| Compound | Symmetry | System | Theory | Remark | Result | measured |
|---|---|---|---|---|---|---|
| monoclinic Al2B3N3P2 | #8 | - | GGA-PBEsol | doubtful: it includes the strain energy of another functional's geometry | energy of formation -0.76 eV/atom | - |
| Nb3Sn | Pm-3m | at 1.5 GPa | rSCAN | - | density of states within about 0.2 eV of the Fermi level 0.944 states/eV per atom; mean Fermi velocity 3.060 10⁵ m/s | - |
| monoclinic ZrTiO4 (zirconium titanium oxide) | #13 | (001) plane strained biaxially by +1.2% | GGA-PBEsol | - | calculated smallest direct gap 2.680 eV | unstrained ZrTiO4 (alloy, Pbcn): band gap = 3.65 eV (diffuse reflectance at room temperature) |
| defect chalcopyrite ZnGa2Se4 | - | [110], [001] shear strain component = +2.25% | GGA-PBE | - | hole mass (harmonic mean over directions) 0.296 m_e | - |
| orthorhombic WNbSi4 (tungsten niobium silicide) | #65 | - | GGA-PBEsol | - | density of states within about 0.2 eV of the Fermi level 0.263 states/eV per atom | - |
| trigonal GaAlN2 (gallium aluminum nitride) | #156 | lattice parameters set to InAlN2 values | GGA-PBE | - | elastic constant C33 203.4 GPa; elastic constant C44 83.07 GPa; Poisson's ratio (Hill average) 0.082; longitudinal speed of sound in a polycrystal 7.251 km/s; transverse speed of sound in a polycrystal 4.892 km/s; elastic Debye temperature 671.7 K | - |
| PrFe2GaPb | I4mm | - | SevenNet-l3i5 (machine-learned potential) | not the ground state | lowest optical phonon at the zone centre (negative if imaginary) 18.66 cm⁻¹ | - |
| monoclinic K2MgHfO4 (potassium magnesium hafnium oxide) | #12 | under uniaxial strain of +1% in the [001] direction | PET-OMat-S (machine-learned potential) | - | volume 14.0 Å³/atom | - |
| trigonal AuInSe2 (gold indium selenide) | #156 | - | GGA-PBE | - | density of states within about 0.2 eV of the Fermi level 0.169 states/eV per atom | - |
| orthorhombic Pb2ZrTiO6 (lead zirconium titanium oxide) | #25 | - | GGA-PBE | doubtful: it includes the strain energy of another functional's geometry | energy of formation -2.38 eV/atom | - |
| trigonal Ca2NH | #164 | - | GGA-PBE | - | elastic constant C33 103.6 GPa; elastic constant C44 7.63 GPa | - |
| tetragonal In2ScAlO6 (indium scandium aluminum oxide) | #123 | - | GGA-PBE | - | density of states within about 0.2 eV of the Fermi level 0.388 states/eV per atom | - |
| Au2ClBr | Amm2 | - | GGA-PBE | doubtful: it relaxed to a cell whose proportions differ from the given one's by over 8% | density of states within about 0.2 eV of the Fermi level 0.197 states/eV per atom; mean Fermi velocity 3.134 10⁵ m/s | - |
| tetragonal BeZn4Se5 (beryllium zinc selenide) | #119 | - | PET-OMAD-S (machine-learned potential) | - | energy of formation -0.69 eV/atom | - |
| monoclinic TiCl4 (titanium chloride) | #13 | (001) plane strained biaxially by -2.4% | PBE+D3(BJ) | - | lattice constant a 5.966 Å; lattice constant b 7.042 Å; lattice constant c 5.931 Å; density 2.597 g/cm³; mean distance to the nearest neighbour 2.256 Å; shortest distance from Cl to its first shell of neighbours 2.187 Å | unstrained TiCl4 (phase not stated): density = 2.06 g/cm³ (194 K, solid) |
| hexagonal TlSe (thallium selenide) | #194 | (0001) plane strained biaxially by +1% | PBE+D3 | - | density of states within about 0.2 eV of the Fermi level 0.538 states/eV per atom; mean Fermi velocity 5.446 10⁵ m/s | - |
| α-CsSO2F | #62 | (001) plane strained biaxially by -2% | PET-OMat-S (machine-learned potential) | - | energy relative to the unstrained cell 1.518 meV/atom; mean in-plane stress, positive in tension -0.484 GPa | - |
| tetragonal YPbPTe | #123 | - | MACE-MPA-0 (machine-learned potential) | - | lowest optical phonon at the zone centre (negative if imaginary) -58.30 cm⁻¹ | - |
| monoclinic SiO2 | #9 | at 4 gigapascals | PBE+D3(BJ) | doubtful | hole mass (harmonic mean over directions) 2.936 m_e | - |
| trigonal CdHgZn2Se4 (cadmium mercury zinc selenide) | #156 | - | GGA-PBE | doubtful: it includes the strain energy of another functional's geometry | energy of formation -0.51 eV/atom | - |
| 4H-Au | #194 | - | PET-OMat-S (machine-learned potential) | - | volume 18.0 Å³/atom | Au (Fm-3m): volume = 16.88 Å³/atom (293 K, diffraction) |
| tetragonal ZrTiSe4 (zirconium titanium selenide) | #115 | at 0.5 gigapascals | GGA-PBE | - | volume 22.9 Å³/atom | ZrTiSe4 (P2/m) at ambient pressure: volume = 23.13 Å³/atom (diffraction) |
| orthorhombic TiSnSi2O8 | #71 | - | GGA-PBE | - | transverse speed of sound in a polycrystal 5.089 km/s; elastic Debye temperature 785.8 K | - |
| Te8Se | C2 | - | GGA-PBE | - | volume 34.0 Å³/atom | - |
| orthorhombic Zn3PAs | #67 | - | optB88-vdW | - | calculated band gap 0.00 eV | - |
| orthorhombic SnSiO4 | #20 | under uniaxial strain of +0.8% in the [100] direction | HSE06@PBE | - | calculated band gap 4.73 eV | - |
| trigonal GeSb4Te7 | - | (0001) plane strained biaxially by -2.4% | rVV10 | - | lowest optical phonon at the zone centre (negative if imaginary) 16.24 cm⁻¹ | - |
| Hf2VRh | P4/mmm | P4/mmm order with 33% unlike pairs | GGA-PBEsol | - | volume 17.0 Å³/atom | - |
| MnFePtNi9 | P4mm | -2.4% biaxial strain in the (110) plane, other dimensions held | GGA-PBE | - | density of states within about 0.4 eV of the Fermi level 1.097 states/eV per atom; spin polarisation near the Fermi level -30.24 %; largest spin moment on one atom 3.064 μB | - |
| orthorhombic GaB3N2P2 | #44 | (010) plane strained biaxially by +1.6% | LDA | - | calculated smallest direct gap 1.618 eV | - |
| In5PAs4 | I-4m2 | +3% uniaxial strain along [110] | HSE | - | calculated band gap 0.39 eV | - |
| tetragonal Ba2HgZnO4 (barium mercury zinc oxide) | #123 | - | GGA-PBEsol | - | energy of formation -1.81 eV/atom | - |